{"formula": "Cu2RhAl3", "sg": "P4/mmm", "xc": "DFT-r2SCAN", "calculated band gap [eV]": 0.00}
{"formula": "Sc2VPO8", "sg": "I-4m2", "case": "under 6 GPa", "experiment": "ScV0.5P0.5O4 (alloy, I41/amd) at ambient pressure: band gap 3.46 eV (295 K, diffuse reflectance)", "xc": "DFT-HSE06", "calculated band gap [eV]": 4.58}
{"formula": "AgSe2O5", "sg": "C2/c", "case": "under biaxial strain of -3% in the (001) plane", "xc": "optB88-vdW", "calculated band gap [eV]": 0.00}
{"formula": "Ca4FeNi2C5", "sg": "C2/m", "case": "+3% biaxial strain in the (001) plane", "xc": "PBEsol+DMFT", "remark": "not the ground state", "calculated band gap [eV]": 0.00}
{"formula": "trigonal barium disilicide", "case": "under biaxial strain of -0.75% in the (11-20) plane", "experiment": "unstrained BaSi2 (Pnma): band gap 1.24 eV (diffuse reflectance)", "xc": "WC", "calculated band gap [eV]": 0.00}
{"formula": "In2MnHf2S6", "sg": "C2/m", "xc": "DFT-HSE06", "calculated band gap [eV]": 0.88}
{"formula": "Lu2CCl2", "sg": "R-3m", "case": "at 2 GPa", "xc": "HSE06+D3", "calculated band gap [eV]": 1.71}
{"formula": "xenon", "sg": "P63/mmc", "experiment": "Xe (Fm-3m): band gap 9.28 eV (experimental value quoted from Haensel et al.)", "xc": "DD-RSH-CAM", "calculated band gap [eV]": 10.29}
{"formula": "AuCuS", "sg": "Cmcm", "case": "on the lattice of AgCuS", "xc": "BLYP", "remark": "doubtful: the gap is so narrow that the bands may be crossed or inverted", "calculated band gap [eV]": 0.12}
{"formula": "Np2Rh2Sn", "sg": "P4/mbm", "case": "+2% [001] uniaxial strain", "xc": "TASK", "calculated band gap [eV]": 0.00}
{"formula": "AuAl8", "sg": "I4/mmm", "case": "-1.5% biaxial strain in the (100) plane", "xc": "r²SCAN-L", "calculated band gap [eV]": 0.00}
{"formula": "MoIrCo", "sg": "P21/m", "xc": "HSEsol", "calculated band gap [eV]": 0.00}
{"formula": "B5AlN4P2", "sg": "R3", "case": "+1% biaxial strain in the (0001) plane", "xc": "DFT-PBEsol", "calculated band gap [eV]": 2.42}
{"formula": "PtTaNbTe6", "sg": "Cm", "case": "+1.5% biaxial strain in the (001) plane", "xc": "DFT-HSE06", "calculated band gap [eV]": 0.00}
{"formula": "AgIn5", "sg": "I4/mcm", "case": "under 1 GPa", "xc": "DFT-HSE06", "calculated band gap [eV]": 0.00}
{"formula": "MnAl2Ge", "sg": "P63/mmc", "xc": "DFT-PBEsol", "calculated band gap [eV]": 0.00}